compound	space group	case	measured	method	remark	volume [A^3/atom]
Zr3AgZn2	P4/mmm	+1.6% biaxial strain in the (001) plane	-	r²SCAN	-	19.1
CrSnGe	I4mm	-	-	r²SCAN	-	16.2
tetragonal Ca₂SSe	P4/mmm	-	-	PET-OMat-S+D3(BJ) (machine-learned potential)	-	23.9
Pt2Mo-type VNi₂	Immm	+2% uniaxial strain parallel to [001]	unstrained VNi2 (Immm): volume = 11.57 Å³/atom (diffraction)	HSE	-	11.1
Zr2As	P4/nmm	-	-	r2SCAN+SOC	-	19.8
monoclinic In₂PbBr₂I₂	C2/m	(100)-plane biaxial strain: +0.8%	-	GGA-PBEsol	-	37.1
cubic Rb₂CaMgF₆	Fm-3m	-	-	SevenNet-l3i5+D3(BJ) (machine-learned potential)	-	15.6
orthorhombic PdNi₂AgSn₂	Cmmm	(100)-plane biaxial strain: +1.6%	-	PET-OMat-S (machine-learned potential)	-	18.6
tetragonal tetrachloroplumbane (PbCl₄)	I-42m	at a pressure of 3 GPa	PbCl4 (C2/c) at ambient pressure: volume = 30.40 Å³/atom (150 K, diffraction)	HSE06+D3	-	26.7
Ca3GeO	Imma	-	Ca3GeO (Pm-3m): volume = 21.14 Å³/atom (diffraction)	HSE	-	21.0
triclinic cupric tungstate	-	-	volume = 11.10 Å³/atom (diffraction)	HSE	not the ground state	11.4
cubic barium hexafluoropalladate(IV) (BaPdF₆)	Fm-3m	-	-	SevenNet-l3i5 (machine-learned potential)	-	23.2
B19 VPt	-	-	VPt (P4/mmm): volume = 14.08 Å³/atom (diffraction)	r2SCAN+SOC	-	14.0
rhombohedral GaBAs₂	R3m	(10-10)-plane biaxial strain: +0.5%	-	r²SCAN	-	18.3
monoclinic InAlSe₂	C2/c	-	-	SG4	-	24.1
hexagonal SrZnOTe	P6₃mc	-	-	MACE-MPA-0 (machine-learned potential)	-	24.0
Sr2ZnPbS4	P2/m	-	-	DFT-LDA	-	23.3
cubic Ru₄Al₃Ga	Im-3m	-	-	GGA-PBEsol	-	13.2
hexagonal iridium monoboride (IrB)	P6₃/mmc	-	-	PET-OMat-S (machine-learned potential)	-	10.6
CoNiAl4	P4/mmm	-	-	HSE	-	14.8
CsSrH2F	P4/mmm	-	-	GGA-PBEsol	-	21.8
Sc6As2PSe3	C2/m	-	-	PET-OMat-S (machine-learned potential)	-	20.2
orthorhombic Mg₂ZnO₃	Immm	-	-	GGA-PBEsol	-	9.5
tetragonal NbAu	P4/mmm	-	-	r2SCAN+SOC	-	17.3